Computed values

rhombohedral CdZnSn2O6 (space group R3, no. 146) ((0001) biaxial strain, ε = -2.4%) was studied in DFT-LDA, where its harmonic mean of the directional hole effective masses equals 2.287 m_e.

Within HSE06 hybrid DFT, trigonal WMoSeTe3 (space group P3m1, no. 156) ((0001) biaxial strain, ε = -2.4%) is found to have a theoretical energy band gap of 1.01 eV.

Within WC, rhombohedral NiAgAl2 (space group R-3m, no. 166) is found to have a ⟨v_F⟩ of 7.439 10⁵ m/s.

An atomically thin sheet of molybdenum ditelluride (isotropic in-plane strain of +2.4%) was studied in r2SCAN meta-GGA, where its lowest Γ-point phonon frequency excluding acoustic modes (imaginary reported as negative) equals 115.2 cm-1.

monoclinic In4ISe2S (space group Cm, no. 8) (pressure: 2 GPa) was studied in LDA (VWN), where its density of states N(E) averaged over approximately E_F ± 0.2 eV equals 0.431 states/eV per atom.

Within PET-OMat-S (machine-learned potential), orthorhombic ZrSi5C4Ge2 (space group Pmm2, no. 25) is found to have a formation enthalpy of 0.14 eV per atom.

Within r2SCAN meta-GGA, hexagonal BaAlBO3F2 (space group P-62c, no. 190) is found to have a cell volume per atom of 12.1 Å3/atom. Experimentally, BaAlBO3F2 (P63/m) has a volume of 12.12 Å³/atom (diffraction).

CuPt-ordered Ga2PAs (space group R3m) (+0.75% biaxial strain in the (11-20) plane) was studied in GFN1-xTB (tight binding), where its E(ε) − E(0) equals 1.001 meV atom⁻¹ and its avg. in-plane stress (+ = tension) equals 0.930 GPa.

Within DFT (PBE), ThMn12-type Be12Ti ((100) biaxial strain, ε = +1.5%) (remark: doubtful) is found to have an E(ε) − E(0) of 3.928 meV atom⁻¹.

Within revTPSS, CrB-type calcium monosilicide (space group Cmcm, no. 63) is found to have a theoretical energy band gap of 0.00 eV.

Within r2SCAN meta-GGA, hexagonal Mo2WN3 (space group P-6m2, no. 187) is found to have a density of states N(E) averaged over approximately E_F ± 0.2 eV of 0.547 states/eV per atom.

orthorhombic Ge2N2O (space group Cmc2_1, no. 36) (uniaxially strained by +2% along [010]) was studied in DFT (PBEsol), where its unit-cell parameter a equals 9.333 Å, its unit-cell edge length b equals 5.911 Å, its unit-cell parameter c equals 5.139 Å, its mass density equals 4.434 g cm⁻³, its mean nearest-neighbour (NN) spacing equals 1.804 Å and its shortest N nearest-neighbour distance equals 1.838 Å. Measurements on Ge2N2O (Cmc21) find a = 9.312, b = 5.755, c = 5.105 Å (diffraction, on the paper's own axes).

trigonal ZrSn4S8Se2 (space group P3m1, no. 156) was studied in r2SCAN meta-GGA, where its electron band mass equals 0.59 m_e.

Within PBE+D3(BJ), rhombohedral In4GaP2Sb3 (space group R3m, no. 160) (uniaxially strained by +1.6% along [0001]) is found to have a cell volume per atom of 30.5 Å3/atom.

hexagonal HfZr (space group P-6m2, no. 187) was studied in SevenNet-l3i5 (machine-learned potential) (remark: without LO-TO splitting), where its top zone-centre optical mode equals 102 cm-1.

MgCdPb2O4 (space group P4mm) was studied in DFT-LDA, where its theoretical minimum direct band gap equals 1.506 eV.

Within DFT (PBEsol), HfTaB2 (space group P4/mmm) (remark: without LO-TO splitting) is found to have a top zone-centre optical mode of 646 cm-1.

rock-salt ScN (space group Fm-3m) (-0.8% uniaxial strain along [110]) was studied in WC, where its density of states N(E) averaged over approximately E_F ± 0.2 eV equals 0.029 states/eV per atom.

rhombohedral MgZrH6 (space group R-3m, no. 166) (in the unit cell of CdZrH6) was studied in DFT (PBEsol) (remark: doubtful), where its density of states N(E) averaged over approximately E_F ± 0.2 eV equals 0.049 states/eV per atom.

A sheet of WSSe was studied in DFT (PBE), where its formation enthalpy equals -0.70 eV per atom.

Within Stillinger-Weber (force field), trigonal CdZnSeTe (space group P3m1, no. 156) is found to have a lowest Γ-point phonon frequency excluding acoustic modes (imaginary reported as negative) of 69.04 cm-1.

Within DFT (PBE), hexagonal LiRuN (space group P6_3mc, no. 186) ((0001) biaxial strain, ε = +2.4%) is found to have a cell volume per atom of 13.1 Å3/atom.

Within DFT (PBE), trigonal lanthanum gadolinium oxide (space group P3m1, no. 156) ((0001) biaxial strain, ε = -1%) is found to have a cell volume per atom of 15.4 Å3/atom.

Within PET-OMat-S (machine-learned potential), trigonal CoAg2Al5 (space group P-3m1, no. 164) is found to have a lowest Γ-point phonon frequency excluding acoustic modes (imaginary reported as negative) of 41.01 cm-1.